Within HSE06@PBE, In2Ga2S3Se [P3m1, trigonal] (+1.5% biaxial strain in the (0001) plane) is found to have a computed smallest direct gap of 1.288 eV.
Measurements on unstrained SiS2 (bulk chain structure of edge-sharing tetrahedra, Ibam) find a highest zone-centre phonon of 630 cm⁻¹ (Raman). Within revPBE+D3(BJ), HP3-silicon(IV) sulfide (-0.8% biaxial strain in the (001) plane) (remark: doubtful: it relaxed to a cell whose proportions differ from the given one's by over 8%; without LO-TO splitting) is found to have a highest zone-center phonon frequency of 553 cm⁻¹.
Ag2BiSbS4 [C2/m] was studied in PET-OMat-S+D3(BJ) (machine-learned potential), where its shear modulus (Hill average) equals 22.83 GPa, its Young's modulus (Hill average) equals 61.95 GPa, its Poisson's ratio (Hill average) equals 0.357, its longitudinal speed of sound in a polycrystal equals 3.923 km/s, its transverse speed of sound in a polycrystal equals 1.850 km/s and its elastic Debye temperature equals 224.7 K.
Within PBE0@PBE, InGa2N3 [I-4m2, tetragonal] (+1% uniaxial strain along [001]) is found to have a computed smallest direct gap of 2.390 eV.